Computed values

At the r²SCAN level, GaN, layered hexagonal, buckling suppressed by constraint, Sc dopant on 25% of cation sites (epitaxially strained to the (0001) plane of the wurtzite phase at +1% biaxial strain, single Ga<sub>36</sub>Sc<sub>12</sub>N<sub>48</sub> SQS) (remark: not checked against measurements) shows a lattice constant a of 3.306 Å and a c of 4.845 Å.
At the r²SCAN level, PbHgSr (space group P6<sub>3</sub>mc) shows an a of 5.051 Å and a lattice constant c of 8.290 Å. In the lab, it shows a = 4.995, c = 8.172 Å (cell quoted from ICSD entry 602710).
At the r²SCAN level, wurtzite-structure AlN with 16.7% of its cation sites occupied by Lu ((0001) film, in-plane biaxial strain +2%, a single quasi-random Al<sub>40</sub>Lu<sub>8</sub>N<sub>48</sub> configuration) (remark: not checked against measurements) shows a lattice constant a of 3.276 Å and a c of 4.970 Å.
According to PBEsol, rutile TiO<sub>2</sub> with 6 Ti replaced by Ge in a supercell of 8 formula units (1 SQS, σ<sub>ij</sub> = 0, SG Imm2, ideal rutile axes, a ≤ b) (remark: not checked against measurements) has an a of 4.467 Å, a length of lattice vector b of 4.467 Å, a lattice constant c of 2.908 Å and a V/f.u. of 29.01 Å³.